DFT results

Within r2SCAN, Mg5TeSe4 in I-4m2, no. 119 is found to have an atomic volume of 27.6 A^3/atom.

ScZr4N5 in C2/m, no. 12 was studied in r2SCAN, where its atomic volume equals 11.9 A^3/atom.

Within r²SCAN+rVV10, monoclinic aluminum niobate is found to have an atomic volume of 11.7 A^3/atom.

Fe3Si2O8 in P21/c, no. 14 was studied in r2SCAN, where its atomic volume equals 10.9 A^3/atom.

zeta-niobium pentoxide was studied in HSE06, where its atomic volume equals 12.0 A^3/atom. When Nb2O5 (C2/c) is measured, the volume is 11.91 Å³/atom (diffraction).

CuAsTe in Pnma, no. 62 was studied in r²SCAN+rVV10, where its atomic volume equals 24.3 A^3/atom.

Mg2IrGa3 in Cmcm was studied in r2SCAN, where its atomic volume equals 16.3 A^3/atom.

Within HSE06+D3, TmOBr in P4/nmm, no. 129 is found to have an atomic volume of 18.7 A^3/atom.

Ca24FeRu5O36 in P-3, no. 147 was studied in r2SCAN, where its atomic volume equals 12.7 A^3/atom.

CsNa5Hg3 in Cmcm, no. 63 was studied in r2SCAN, where its atomic volume equals 35.1 A^3/atom.

Within r²SCAN+rVV10, BaAg2S2 in P-3m1, no. 164 is found to have an atomic volume of 23.6 A^3/atom. In experiments on it, the volume is 23.97 Å³/atom (diffraction).

Within r2SCAN, V16Si7CO56 in R-3, no. 148 is found to have an atomic volume of 13.2 A^3/atom.